| formula | space group | case | functional | remark | calculated min. direct gap [eV] | experimental value |
|---|---|---|---|---|---|---|
| ordered In0.75Ga0.25Te | Pm, monoclinic | freestanding sheet, 3 ML | HSE06@PBE | - | 1.205 | - |
| Sb4Se3Te3 | Pm | sheet, 2 layers | LDA | - | 0.603 | - |
| Y2ScGaN4 | R3m | (11-20) surface, 8.2 Å film | HSE06 | - | 1.673 | - |
| K4NaCl5 | C2/m | (100) surface, 19.1 Å film | PBE+D3(BJ) | - | 3.709 | - |
| GeSiO4 | C2221 | - | HSE06@PBE | - | 6.141 | - |
| rutile-type ZrO2 | P42/mnm | - | HSE06@PBE | - | 5.536 | ZrO2 (monoclinic, P21/c): smallest direct gap 5.3 eV (electron energy loss spectroscopy) |
| half-Heusler TiPtGe(110) | - | 8.4 Å thick film | HSE06 | doubtful: the step to a band edge, which was taken from another method's bands, may not hold here | 0.338 | - |
| ordered Ge0.75Si0.25(100) | C2/m, monoclinic | 6.5 Å thick hydrogen-passivated film | HSE06@PBE | - | 1.758 | - |
| cubic SbNa3 | Fm-3m, cubic | - | AM05 | - | 0.488 | SbNa3 (α, P63/mmc): band gap 1.1 eV |
| Sn2PtS2Se4 | Cm, monoclinic | freestanding sheet, layer number N = 1 | PBE | - | 1.253 | - |
| orthorhombic silicon phosphide | Cmc21, orthorhombic | - | optB88-vdW | - | 1.415 | band gap 1.71 eV |
| corundum-type In2O3 | R-3c | - | HSE06 | - | 2.770 | In2O3 (Ia-3): band gap 2.7 eV |